Simulation summary

formula & symmetry & theory & average volume per atom [Å³ per atom] & observed \\
\hline
tungsten(VI) oxide & No. 167 & DFT-r2SCAN & 13.1 & WO3 (P21/c): volume = 13.22 Å³/atom (diffraction) \\
ZnCu2Ni2Y & No. 65 & DFT-r2SCAN & 14.3 & - \\
Zr4Mg3N7 & No. 65 & r2SCAN+rVV10 & 11.4 & - \\
WTi4SiB2 & No. 140 & DFT-r2SCAN & 13.2 & - \\
Ga4NaK3O8 & No. 14 & DFT-r2SCAN & 14.4 & - \\
Ni5O8 & No. 166 & r2SCAN+U & 10.2 & - \\
CuTa2C & No. 166 & DFT-r2SCAN & 13.7 & - \\
GeSiO4 & No. 65 & DFT-r2SCAN & 8.5 & - \\
Sn3AlSr2 & No. 156 & DFT-r2SCAN & 31.6 & - \\
Y13Li3O10N6 & No. 166 & DFT-r2SCAN & 13.5 & - \\
stannite Cu2CdGeSe4 & I-42m & DFT-r2SCAN & 23.1 & - \\
In4RhMg & No. 51 & DFT-r2SCAN & 22.1 & - \\
ZnDyCsTe3 & No. 63 & r2SCAN+rVV10 & 35.4 & volume = 35.46 Å³/atom (153 K, diffraction) \\
PbZnCs2 & No. 63 & DFT-HSE06 & 46.5 & - \\
SnC2NH8I2Br & No. 1 & optB86b-vdW & 16.4 & - \\
Ti5Zr3Bi8O28 & No. 1 & r2SCANh & 13.6 & - \\
InSc2S4 & No. 12 & DFT-r2SCAN & 22.7 & - \\
ZnCdTeBr2 & No. 44 & DFT-r2SCAN & 32.5 & - \\
Ti5O9 & No. 12 & DFT-r2SCAN & 10.9 & Ti5O9 (P-1): volume = 10.61 Å³/atom (diffraction) \\
BeCu & No. 166 & DFT-r2SCAN & 9.7 & BeCu (Pm-3m): volume = 9.82 Å³/atom (diffraction) \\
Al4PtCo3 & No. 123 & DFT-r2SCAN & 12.2 & - \\
copper antimony disulfide & No. 15 & r2SCAN+rVV10 & 20.8 & CuSbS2 (Pnma): volume = 20.70 Å³/atom (diffraction) \\
CrLiKO4 & No. 9 & DFT-r2SCAN & 15.4 & CrLiKO4 (Pna21): volume = 15.01 Å³/atom (diffraction) \\
AlCo3O6 & No. 141 & DFT-r2SCAN & 9.3 & - \\
Ba2InTaO6 & Fm-3m & DFT-r2SCAN & 14.3 & - \\
Na12HfO6 & R-3 & DFT-r2SCAN & 18.8 & - \\
ZrSiO4 & I41/amd & DFT-PBEsol & 10.9 & volume = 10.86 Å³/atom (diffraction) \\
TaTiHf2Pb2BaKS12 & No. 2 & DFT-r2SCAN & 23.2 & - \\
CrMnLiO4 & No. 91 & r2SCAN+U & 9.8 & - \\
Ge2Po3O10 & No. 2 & DFT-HSE06 & 13.3 & - \\
YZr4C4O & I4/m & DFT-r2SCAN & 13.4 & - \\
AlAuZn2Se4 & No. 121 & DFT-r2SCAN & 23.4 & - \\